| formula | symmetry | lab value | method | calculated band gap [eV] |
|---|---|---|---|---|
| potassium lanthanum niobium oxide KLaNb4O12 | Pmn21, #31 | - | HSE06 | 4.17 |
| barium zirconium titanium oxide Ba4Zr3TiO12 | I4mm, #107 | - | DD-RSH-CAM with spin-orbit coupling | 5.27 |
| nickel titanium oxide NiTi13O28 | C2/m, #12 | - | r2SCAN+U | 0.75 |
| calcium zinc tungsten oxide CaZnWO5 | C2/m, #12 | - | HSE06 | 4.57 |
| bismuth aluminum sulfide BiAlS3 | Cm, #8 | - | evGW0 | 3.03 |
| BaCu2GeSe2S2 | Ama2 | - | DD-r2SCANH with spin-orbit coupling | 2.22 |
| CuGeO3 | C2/m, #12 | CuGeO3 (orthorhombic chain germanate, Pmma): band gap 3.5 eV (optical absorption) | r2SCAN+U+rVV10 | 2.03 |
| cesium protactinium antimonide CsPaSb2 | P-3m1, #164 | - | HSE06 | 1.45 |
| LaTaO4 | I41/a | - | GW (G0W0 from r2SCAN) | 7.32 |
| SiO2 | I41/amd, #141 | SiO2 (phase not stated): band gap 9.0 eV (indirect) | HSE06 | 8.36 |
| Pb2O3 | P-31m | - | HSE06 with spin-orbit coupling | 2.70 |
| AlGeTe | R-3m, #166 | - | vdW-DF3-opt2 | 0.32 |
| elpasolite Rb2NaCrF6 | - | - | r2SCAN+U | 4.10 |
| Ac2O2(CN2) | Cmce | - | DD-r2SCANH with spin-orbit coupling | 6.17 |
| VSb2I2 | R-3m, #166 | - | HSE06 | 0.18 |
| Sr2Mn2OF6 | Fd-3m, #227 | - | HSE06 | 4.05 |
| Mg-Mn-Fe-Sn compound MgMn2Fe4Sn6 | Cmmm, #65 | - | r²SCAN | 0.00 |
| cubic CaTa2O6 | - | CaTa2O6 (phase not stated): band gap 4.0 eV | r2SCANh | 3.82 |
| Cs8W3TeO16 | Pm, #6 | - | HSE06 | 5.24 |
| thallium gadolinium selenide TlGdSe2 | Fd-3m, #227 | - | HSE06 | 1.75 |
| InAl(PO4)2 | C2/m, #12 | - | DD-r2SCANH with spin-orbit coupling | 7.18 |
| barium lanthanum hafnium arsenide BaLa26HfAs26 | Pm-3m, #221 | - | r2SCAN+rVV10 | 0.00 |
| magnesium molybdenum chloride MgMo6Cl14 | R-3, #148 | - | r2SCAN+rVV10 | 3.09 |
| Ir-Sn compound IrSn2 | Cmce, #64 | IrSn2 (Fm-3m): band gap 0 eV (a metal, no gap) | r²SCAN | 0.00 |